According to bond-order (force field), ordered CdSe0.5Te0.5 in P3m1 (-3% (0001) biaxial strain) has a volume of 30 Å³/atom.
At the PBE level, ordered Zr0.5Ti0.5Se2 in I-4m2 shows a volume of 25 Å³/atom. As measured, Zr0.5Ti0.5Se2 (P2/m) has a volume of 23.13 Å³/atom (diffraction).
At the PET-OMat-S (machine-learned potential) level, TiHf2NbSi4 in Pmmm shows a volume of 17 Å³/atom.
According to optB88-vdW, LiAgO in C2/c (external pressure of 2.5 GPa) has a volume of 13 Å³/atom.